Calculated properties

formula, symmetry, system, functional, remark, result, observed
WZ indium phosphide, -, "point defect Al_{In}, 1 of 24 replaced", r²SCAN+SOC, doubtful: it includes the strain energy of another functional's geometry, ΔE_sub -0.65 eV, -
Zn4SSe2Te, I-4, "neutral Se-on-S antisite, 32-atom cell", hybrid DFT (HSE06), -, theoretical widest gap in the density of states around E_F 2.345 eV; theoretical energy of the lowest unoccupied state relative to the highest occupied state 2.345 eV, -
Pt2Si3, P6_3/mmc, "point defect Ni_{Si} (4-fold site), 1 of 18 replaced", r²SCAN+rVV10, -, ΔE_sub 0.41 eV, -
In3NSb2, I-4m2, "neutral In vacancy (next to 4 Sb), 30-atom cell", DFT (PBEsol), -, DOS within ~0.4 eV of E_F 0.311 states/eV per atom, -
YIrZn, P31m, "point defect Sc_{Y}, 1 of 9 replaced", optPBE-vdW, doubtful: it includes the strain energy of another functional's geometry, ΔE_sub 0.19 eV, -
PtSeTe, C2/m, "point defect S_{Se} (site 2 of 2), 1 of 12 replaced", DFT (r2SCAN), -, DOS within ~0.4 eV of E_F 0.303 states/eV per atom, -
Ca2AgIn, Pmma, "(110)-oriented surface, film 9.1 angstroms in thickness", DFT (r2SCAN), -, work function Φ 3.12 eV, -
β-MgMoO4, C2/m, -, hybrid DFT (HSE06), -, theoretical widest gap in the density of states around E_F 5.147 eV; theoretical energy of the lowest unoccupied state relative to the highest occupied state 5.147 eV, "band gap 4.97 eV (single crystal, optical absorption edge)"
ordered InTe0.25S0.75, Pm, -, MACE-MPA-0+D3(BJ) (machine-learned potential), doubtful: it relaxed to a cell whose proportions differ from the given one's by over 8%, G_VRH 17.66 GPa; Young's modulus (Voigt–Reuss–Hill average) 46.00 GPa; Hill-averaged Poisson ratio 0.303, -
ordered Cd0.6Zn0.4S, -, "film with its surfaces parallel to the (100) planes, ~8 Å slab cut parallel to {110} of the cubic parent structure, with Te occupying the outermost S sites", sX-LDA, -, electron affinity 3.80 eV, -
Co2AgNi6Cu6, Fmm2, -, MACE-MPA-0 (machine-learned potential), -, average volume per atom 11.8 A^3/atom, -
HfPd8Al2, Immm, "(001)-oriented surface, film 12.2 angstroms in thickness", hybrid DFT (HSE06), doubtful, work function Φ 4.66 eV, -
KBaSb, F-43m, "(110)-oriented surface, film 17.3 angstroms in thickness", hybrid DFT (HSE06), -, theoretical band-gap energy 1.33 eV, -
FePt4Ni3, I4/mmm, "neutral point defect Pt_{Fe}, supercell size: 32 atoms, reference: pure elements", DFT (r2SCAN), -, formation enthalpy 1.08 eV, -
Zn2PN3, Cmc2_1, "point defect Se_{N} (next to 1 P), 1 of 18 replaced", r²SCAN+D3(BJ), -, net magnetic moment of the simulation cell (spin only) 1 μB; largest local spin magnetic moment μ_spin 0.123 μB, -
Mg5Ni3O8, R-3m, -, DFT (r2SCAN), -, largest local spin magnetic moment μ_spin 1.645 μB, -